Formula, Space group, System, Method, Result, measured
SnSi2O6, C2/c, -, DFT (r2SCAN), modulus of rigidity 66 GPa; modulus of elasticity in tension 165 GPa, -
La3Mg3Ru2, P4/mmm, -, r²SCAN+rVV10, modulus of rigidity 23 GPa; modulus of elasticity in tension 59 GPa, -
ScMg3Au2, Pmc2_1, (102) facet, DFT (r2SCAN), surface energy 1.0 J m-2, -
Sc2AsS, R-3m, (10-17) surface, DFT (LDA), surface energy 1.1 J m-2, -
Ca2YSbO6, R-3, (10-14) facet, DFT (r2SCAN), surface energy 1.4 J m-2, -
chalcopyrite zinc silicon arsenide, I-42d, -, r²SCAN+rVV10, mean atomic volume 21 A^3/atom, -
YbNiSn, Pnma, -, r²SCAN+rVV10, mean atomic volume 20 A^3/atom, volume 19.56 Å³/atom (diffraction)
α-zinc pyrovanadate, -, -, "r²SCAN (on a learned potential's structures, which DFT didn't relax again where its forces were small, with any size correction from that potential's own relaxations)", copper interstitial migration energy along the most favorable pathway 0.248 eV, -
KHg, P-1, -, DFT (r2SCAN), ΔHf -0.3 eV per atom, "formation enthalpy -13.4 kcal/mol (triclinic, 298 K)"
La3CoGe3, C2/m, -, DFT (PBEsol), bulk modulus B 68 GPa, -
BaSrMgSi2O7, P2_1, -, a calculation of Ce³⁺'s light (r²SCAN+U ΔSCF and a learned potential's force constants), width of each of the two Ce³⁺ emission bands at 300 K 165 meV, -
KBaPrWO6, F-43m, -, "the study of doping limits (r²SCAN, against HSE06's band edges)", n-type doping limit below the CBM 0.48 eV; p-type doping limit relative to the valence band maximum 2.29 eV, -